First-principles data

With BLYP, we obtain for the (110) surface of RuCuAl3 [I4mm] (8.8 Å film) a calculated band gap of 0.00 eV.
With GGA-PBEsol, we obtain for Mn1 Ti1 W2 [F-43m, #216] a density of states within about 0.4 eV of the Fermi level of 0.650 states/eV per atom.
Calculations on Ca1 Cs2 Se4 Zn2 [C2/m, #12] with HSE yield a mean distance from Se to its nearest neighbour of 2.483 Å.
Experiment gives MgO2 (Pa-3) an optical gap of 4.41 eV (nanostructure, UV-Vis absorption). Calculations on Pt substituting for Mg in MgO2 [Pa-3] (25% Pt) with PBEsol+SOC yield a calculated widest gap near the Fermi level of 1.750 eV and a calculated gap between filled and empty levels of 0.000 eV.
With DFT-LDA, we obtain for a (101)-oriented Al3 Ni2 Pd1 surface [P4/mmm, #123] (11.1-Å-thick slab) a density of states within about 0.2 eV of the Fermi level of 0.463 states/eV per atom.
With r2SCAN+rVV10, we obtain for a Se substitutional on F (site 3 of 3) in Ruddlesden-Popper K<sub>3</sub>Ni<sub>2</sub>F<sub>7</sub> (1 of 14 replaced) (remark: not the ground state; doubtful: the moment doesn't fit the electron count, so bands are partly filled on this k-mesh) a net spin moment of the cell of 8.876 μB and a largest spin moment on one atom of 1.764 μB.
Calculations on a (100)-oriented B3 N2 P1 surface [I-4m2, #119] (4.2-Å-thick slab) with r²SCAN yield a surface energy of 1.69 J/m².
With rev-vdW-DF2, we obtain for a Cd substitutional on In in Al1 In2 Sc3 [P4/mmm, #123] (1 of 8 replaced) a density of states within about 0.4 eV of the Fermi level of 0.836 states/eV per atom.
With GGA-PBEsol, we obtain for a Pt substitutional on Fe in Al1 Fe1 [Pm-3m, #221] (Pt doping level: 12.5%) a density of states within about 0.4 eV of the Fermi level of 0.941 states/eV per atom, a spin polarisation near the Fermi level of -54.89 %, a net spin moment of the cell of 4.253 μB and a largest spin moment on one atom of 0.733 μB.
Calculations on Al4 Mn1 [I4/m, #87] with GGA-PBEsol yield a net magnetic moment of 0.26 μB per atom.
Calculations on a (100)-oriented As1 In3 P2 surface [Pmn2<sub>1</sub>, #31] (6.3-Å-thick slab) with GGA-PBEsol yield an electron affinity of 4.63 eV.
With HSE, we obtain for the (010) surface of Rh2CoCu2Al5 [Amm2] (6.3 Å film) a net magnetic moment of 0.12 μB per atom.
Measurements on La2 Mo1 O6 (I-42m) find a band gap of 3.65 eV (powder, absorption edge from reflection spectrum). Calculations on La2 Mo1 O6 [P2<sub>1</sub>/c, #14] with r²SCAN yield a calculated widest gap near the Fermi level of 2.727 eV and a calculated gap between filled and empty levels of 2.727 eV.
With r2SCAN+rVV10, we obtain for a Se substitutional on S (site 2 of 2) in Pt2 S2 Te4 Zr1 [P3m1, #156] (1 of 8 replaced) a lattice constant a of 3.855 Å, a lattice constant c of 17.09 Å, a mean distance from the doped site to its 3 nearest neighbours of 2.565 Å and a change in volume per atom of 0.558 %.
With HSE, we obtain for a (11-20)-oriented Be1 Hg1 S2 surface [R3m, #160] (5.6-Å-thick slab) an electron affinity of 3.80 eV.
With GGA-PBEsol, we obtain for a Fe substitutional on Pd in Ag1 Pd2 Zn1 [Fm-3m, #225] (1 of 16 replaced) a density of states within about 0.4 eV of the Fermi level of 0.349 states/eV per atom, a spin polarisation near the Fermi level of -31.90 %, a net spin moment of the cell of 2.09 μB and a largest spin moment on one atom of 2.800 μB.
With r²SCAN, we obtain for Ba1 Li2 S1 Se2 Si1 Te1 [Cm, #8] a calculated band gap of 2.05 eV.
Calculations on an As substitutional on Si in Li4 Pt3 Si1 [R32, #155] (1 of 4 replaced) with GGA-PBEsol yield a substitution energy of 1.00 eV.
Calculations on Ir1 Pb2 Sn2 [Pnc2, #30] with PET-MAD-S 1.6 (machine-learned potential) yield a bulk modulus of 49 GPa.
Calculations on Hf1 O6 S2 Ti1 Zr2 [C2, #5] with rMS-RPBEl (remark: doubtful: the cell and its end members may not have kept one structure) yield an energy of mixing from HfZr2TiO8 and HfZr2TiS8 in the C222 structure of 203.8 meV/atom.
With TM, we obtain for Ge1 Si7 [R3m, #160] a calculated widest gap near the Fermi level of 0.515 eV and a calculated gap between filled and empty levels of 0.515 eV.
Calculations on a S substitutional on F in Ag1 Cr1 F2 Te1 [P2/m, #10] (1 of 12 replaced) with HSE yield a density of states within about 0.4 eV of the Fermi level of 0.165 states/eV per atom, a spin polarisation near the Fermi level of 39.10 %, a net spin moment of the cell of 19.56 μB and a largest spin moment on one atom of 2.947 μB.
Calculations on a neutral missing Si atom in Ni3 Si2 Zn1 [P6/mmm, #191] (calculated in a cell of 36 atoms) with WC yield a density of states within about 0.4 eV of the Fermi level of 0.447 states/eV per atom.
Calculations on a Sn substitutional on Ir in Ir2 La5 O12 [C2/m, #12] (1 of 4 replaced) with GGA-PBEsol (remark: doubtful: a missing or small moment may come from starting with too little spin, or none) yield a density of states within about 0.4 eV of the Fermi level of 0.321 states/eV per atom.